Computed values

Measurements on SrO (Fm-3m) find a band gap of 5.77 eV. We ran DFT (LDA) on hexagonal SrO (strontium oxide) [P63/mmc] (initial structure: wurtzite) and found that its calculated E_gap is 2.60 eV. We ran DFT (r2SCAN) on LaAuInGe2 [I-4m2] and found that its calculated E_gap is 0.00 eV. We ran r²SCAN0 on orthorhombic RbNa2P (rubidium sodium phosphide) [Pmmn] (fixed CsNa2P cell) and found that its calculated E_gap is 1.50 eV. We ran hybrid DFT (HSE06) on InGaAl2N4 [C2/m] (at 4 GPa) and found that its calculated E_gap is 3.58 eV. When rhombohedral S3 Se3 Sn2 V1 [R3] (biaxially strained by -1.2% in the (0001) plane) is calculated with rVV10, the calculated E_gap is 0.00 eV. When monoclinic Al1 Ga1 S1 Se2 [Cc] (biaxially strained by -4.5% in the (001) plane) is calculated with PBE0-1/3, the calculated E_gap is 4.43 eV. We ran hybrid DFT (HSE06) on Pb4C3Ge [I-42m] and found that its calculated E_gap is 0.00 eV. When trigonal SrMg2Sb2 (strontium magnesium antimonide) [P-3m1] is calculated with sX-LDA, the calculated E_gap is 1.21 eV. Experimentally, BeS (F-43m) has a band gap of 5.5 eV. When wurtzite BeS is calculated with hybrid DFT (HSE06), the calculated E_gap is 4.59 eV. As measured, SrTa2O6 (Pnma) has a band gap of 4.4 eV (powder, diffuse-reflection absorption spectroscopy). When monoclinic SrTa2O6 (strontium tantalum oxide) [C2/m] is calculated with DFT (LDA), the calculated E_gap is 4.01 eV. We ran hybrid DFT (HSE06) on tetragonal RbFeSe2 (rubidium iron selenide) [I-4m2] (remark: not the ground state; doubtful: it relaxed to a cell whose proportions differ from the given one's by over 8%) and found that its calculated E_gap is 0.83 eV. When tetragonal ordered Mg0.5Cd0.5S [P-4m2] (biaxially strained by -3.6% in the (001) plane) is calculated with hybrid DFT (HSE06), the calculated E_gap is 3.00 eV. We ran TASK on cubic TaRuSb (tantalum ruthenium antimonide) [F-43m] and found that its calculated E_gap is 1.10 eV. When tetragonal ordered AlAs0.8Sb0.2 [I-4] is calculated with DD-RSH-CAM, the calculated E_gap is 1.97 eV. When monoclinic ordered IrAsTe0.5Se0.5 [P21] is calculated with evGW0@r²SCAN, the calculated E_gap is 1.37 eV. When unstrained MgZn3Te4 (alloy, F-43m) is measured, the band gap is 2.4 eV (UV-vis-NIR transmittance). We ran GW (G0W0@PBE) on MgZn3Te4 [P-43m] (-1.5% biaxial strain in the (110) plane) and found that its calculated E_gap is 2.23 eV. In experiments on Mg0.5Zn0.5Ga2O4 (alloy, spinel, Fd-3m), the optical gap is 4.75 eV (single crystal, pseudo-direct, optical absorption). When cubic ordered Mg0.5Zn0.5Ga2O4 [F-43m] is calculated with hybrid DFT (HSE06), the calculated E_gap is 4.68 eV. We ran DFT (LDA) on monoclinic ordered AlI0.5Br0.5 [C2/m] (fixed Ga2IBr cell) and found that its calculated E_gap is 0.18 eV. We ran optB88-vdW on monoclinic ordered Sc0.25In0.25Ga0.5N [P2/m] and found that its calculated E_gap is 0.58 eV. Experiment gives CdSe (F-43m) a band gap of 1.7 eV (zincblende, 300 K). We ran r²SCANh on zinc-blende CdSe and found that its calculated E_gap is 1.54 eV. Experiment gives unstrained BP (adamantine, F-43m) a band gap of 2.0 eV (300 K). We ran r²SCANh on wurtzite BP [P63mc] (+3% uniaxial strain along [11-20]) and found that its calculated E_gap is 1.33 eV. When rhombohedral ordered Mg0.75Zn0.25O [R-3m] (-1% axial strain in the [0001] direction) is calculated with DFT (LDA), the calculated E_gap is 3.50 eV. When monoclinic VMoS4 (vanadium molybdenum sulfide) [Pm] (fixed ZrMoS4 cell) is calculated with HISS+SOC, the calculated E_gap is 0.00 eV. When BaCa2I6 [R-3m] is calculated with hybrid DFT (HSE06), the calculated E_gap is 3.91 eV. When monoclinic BeCdSe2 (beryllium cadmium selenide) [Cm] (at p = 1 GPa) is calculated with HSE12, the calculated E_gap is 2.82 eV. When tetragonal ordered KBaAs0.5P0.5 [P-4m2] is calculated with DD-r²SCANH, the calculated E_gap is 2.15 eV. We ran DFT (r2SCAN) on rhombohedral ordered AgIn0.5Ga0.5O2 [R-3m] (m/n superlattice, m = 1, n = 1) and found that its calculated E_gap is 0.82 eV. When orthorhombic Mg-Ta-Au compound MgTaAu2 [Pmmm] is calculated with DFT (r2SCAN), the calculated E_gap is 0.00 eV. We ran HSE06+D3(BJ) on P2Sb2S3 [R-3m] and found that its calculated E_gap is 0.00 eV. When orthorhombic SiS2 [Ibam] is calculated with rev-vdW-DF2, the calculated E_gap is 2.55 eV. When monoclinic Mg2CuInSe4 (magnesium copper indium selenide) [Cm] is calculated with hybrid DFT (HSE06), the calculated E_gap is 1.04 eV. Measurements on unstrained InTe (tetragonal TlSe-type, I4/mcm) find a band gap of 0.4 eV (77 K, scanning tunnelling spectroscopy). When cubic InTe (indium telluride) [Fm-3m] (+2.4% equibiaxial strain in (111), other strain components zero) is calculated with hybrid DFT (HSE06), the calculated E_gap is 0.00 eV.